Simulation summary

We ran SCAN0 on Ba2YAlO5 (space group Imma) and found that its calculated lowest direct band-gap energy E_dir is 5.532 eV.
When MgCd4O5 (space group I-4) is calculated with PET-OMAD-S+D3(BJ) (machine-learned potential), the lowest zone-centre optic mode frequency (negative when imaginary) is 73.47 cm^-1, the mean κ_lat (T = 300 K) is 4.519 W/m-K, the phonon thermal conductivity perpendicular to the c-axis at 300 K is 4.597 W/m-K, the κ_L,c(300 K) is 4.362 W/m-K and the orientation-averaged phonon thermal conductivity at 300 K for isotopically pure material is 4.590 W/m-K.
We ran r2SCAN+rVV10 on ordered In0.25Ga0.75P0.5As0.5 (space group R3m) (+1.12% shear strain between [0001] and [1-100]) and found that its calculated lowest direct band-gap energy E_dir is 0.566 eV.
When GaAlBSb3 (space group Imm2) is calculated with LAK, the mean atomic volume is 26.5 Å^3/atom.
We ran DFT-LDA on Mo3S2Se4 (space group P-3m1) and found that its density of states N(E) averaged over approximately E_F ± 0.2 eV is 0.410 states/eV per atom.
When In4AlGaP4Sb2 (space group P1) is calculated with MACE-MPA-0 (machine-learned potential), the mean atomic volume is 27.2 Å^3/atom.
We ran DFT-LDA on ordered Ta0.5Nb0.5Au (space group P4/mmm) and found that its E_form is -0.13 eV/atom.
We ran HSE06 hybrid DFT on CaReF6 (space group R-3) (-2% biaxial strain in the (11-20) plane) and found that its calculated energy band gap is 4.07 eV.
When W3Te5Se (space group Cm) (on the lattice of W3Te5S) is calculated with PBE0-1/3, the calculated energy band gap is 2.37 eV.
When LaZn3In (space group I4mm) is calculated with optB88-vdW, the E_form is -0.34 eV/atom.
We ran SevenNet-0+D3(BJ) (machine-learned potential) on ThCdNAs (space group R-3m) (-1.5% uniaxial strain along [11-20]) and found that its mean atomic volume is 20.4 Å^3/atom.
We ran r2SCAN meta-GGA on bismuth indate (space group R3c) (remark: without LO-TO splitting) and found that its highest phonon wavenumber at q = 0 (without LO–TO splitting) is 619 cm^-1.
We ran GGA-PBEsol on Ca3MnC4 (space group C2/m) and found that its lowest zone-centre optic mode frequency (negative when imaginary) is -33.06 cm^-1.
When Y3Zr3SbAs5 (space group Cm) is calculated with r2SCAN meta-GGA, the E_form is -1.46 eV/atom.
We ran EAM (force field) on Ti3MoCuNi (space group I4/mmm) and found that its elastic Debye temperature θ_D is 387.4 K.
When CaRuCoAs2 (space group I-4m2) is calculated with r2SCAN+SOC, the mean atomic volume is 17.7 Å^3/atom.
When PdNi5 (space group Cmmm) is calculated with GGA-PBEsol, the lowest zone-centre optic mode frequency (negative when imaginary) is 158.7 cm^-1.
We ran r2SCAN meta-GGA on beryllium telluride (space group F-43m) (-2.25% uniaxial strain along [110], other dimensions held) and found that its average nearest-neighbour interatomic distance is 2.424 Å, its d_min(Be–first shell) is 2.424 Å and its longest Be bond length in the first coordination shell is 2.443 Å.
We ran SG4 on CaAsS3 (space group R-3) (remark: doubtful: it includes the strain energy of another functional's geometry) and found that its E_form is -0.77 eV/atom.
We ran GGA-PBEsol on Mg2BiSbO6 (space group R-3) and found that its low-frequency dielectric constant is 22.9.
We ran HSE06 hybrid DFT on Mg2ZnO3 (space group Pmmm) and found that its calculated energy band gap is 4.26 eV.
We ran r2SCAN meta-GGA on ordered Hg0.5Zn0.5S0.5Te0.5 (space group I212121) (remark: without LO-TO splitting) and found that its highest phonon wavenumber at q = 0 (without LO–TO splitting) is 290 cm^-1.
When VTa2B2 (space group P4/mbm) is calculated with PET-OMAD-S (machine-learned potential), the E_form is -0.80 eV/atom.
When Ti4SnGeAs2Te4 (space group I-42m) is calculated with rVV10, the density of states N(E) averaged over approximately E_F ± 0.4 eV is 0.640 states/eV per atom, the G_VRH is 38.91 GPa, the E_Hill is 100.3 GPa, the frequency of the highest optical mode at Γ in the computed cell is 243.9 cm^-1 and the ν (Hill average) is 0.289.
We ran rVV10 on ordered ZrS0.5SeTe0.5 (space group Cm) (-1.5% uniaxial strain along [010]) and found that its mean atomic volume is 26.9 Å^3/atom.
When Pt2Au (space group I4/mmm) is calculated with AM05, the density of states N(E) averaged over approximately E_F ± 0.2 eV is 1.250 states/eV per atom and the avg. Fermi velocity v_F is 3.667 10⁵ m/s.
When PrAgO (space group P4/nmm) is calculated with r2SCAN meta-GGA, the total magnetic moment per atom is 0.66 μB per atom.
As measured, unstrained GeO2 (P42/mnm) has a volume of 9.23 Å³/atom (diffraction). We ran DFT-LDA on germania (space group Pna21) (+1% uniaxial strain along [100]) and found that its mean atomic volume is 14.8 Å^3/atom.
When Fr2K3I2Br3 (space group C2/m) is calculated with HSE06 hybrid DFT (remark: without LO-TO splitting), the highest phonon wavenumber at q = 0 (without LO–TO splitting) is 143 cm^-1.
When AuInS2 (space group Pmn21) (on the lattice of AgInS2) is calculated with r2SCAN+D3(BJ)-ATM, the calculated energy band gap is 0.00 eV.
When ZnLuGaSe2STe (space group P1) is calculated with r2SCAN meta-GGA, the transverse elastic wave velocity in the polycrystal is 1.558 km s⁻¹ and the elastic Debye temperature θ_D is 172.5 K.
We ran HSE06 hybrid DFT on Ca2NiPtGa (space group Imm2) (at 6 GPa) and found that its calculated energy band gap is 0.00 eV.